First-principles data

[r2SCAN] Ni6Zn5Al in P2/m: volume = 12 A^3/atom
[r2SCAN] cubic AlNb3N4 in Pm-3m, No. 221: volume = 10 A^3/atom
[r2SCAN+U] triclinic SrMgCr(PO4)2 in P-1, No. 2: volume = 12 A^3/atom
[r2SCAN] zincblende magnesium selenide: volume = 26 A^3/atom
[r2SCAN+rVV10] ilmenite-type magnesium metagermanate: volume = 10 A^3/atom; vs experimental value: volume 9.67 Å³/atom (diffraction)
[r2SCAN] BeSiAsP in Cc: volume = 18 A^3/atom
[r2SCAN] trigonal BaRuTeO6 in P312, No. 149: volume = 15 A^3/atom
[r2SCAN] ScIrSb in F-43m: volume = 21 A^3/atom
[optB86b-vdW] Pt2Te3 in R-3m: volume = 24 A^3/atom; vs experimental value: volume 23.54 Å³/atom (diffraction)
[r2SCAN] Cu8Be in I4/mmm: volume = 11 A^3/atom
[r2SCAN] orthorhombic Fe5Ir3 in Cmmm, No. 65: volume = 13 A^3/atom
[r2SCAN] orthorhombic Zr3N4 (zirconium(IV) nitride) in Pnma, No. 62: volume = 12 A^3/atom; vs experimental value: Zr3N4 (I-43d): volume 10.94 Å³/atom (diffraction)